PET-OMAD-S+D3(BJ) (machine-learned potential) gives TiSnPtS6 (R3) (remark: doubtful: it relaxed to a cell whose proportions differ from the given one's by over 8%) an average volume per atom of 18.4 A^3/atom.
DFT (PBEsol) predicts that Ru3CoNi4 (P4/mmm) has an average volume per atom of 11.6 A^3/atom.
DFT (r2SCAN) gives NbCo$_{4}$Ge$_{6}$ (I-42m, No. 121) an average volume per atom of 14.4 A^3/atom.
As measured, unstrained Pt (Fm-3m) has a volume of 15.09 Å³/atom (diffraction). EAM (force field) predicts that Pt (Fm-3m) (-1.2% uniaxial strain along [001]) has an average volume per atom of 15.1 A^3/atom.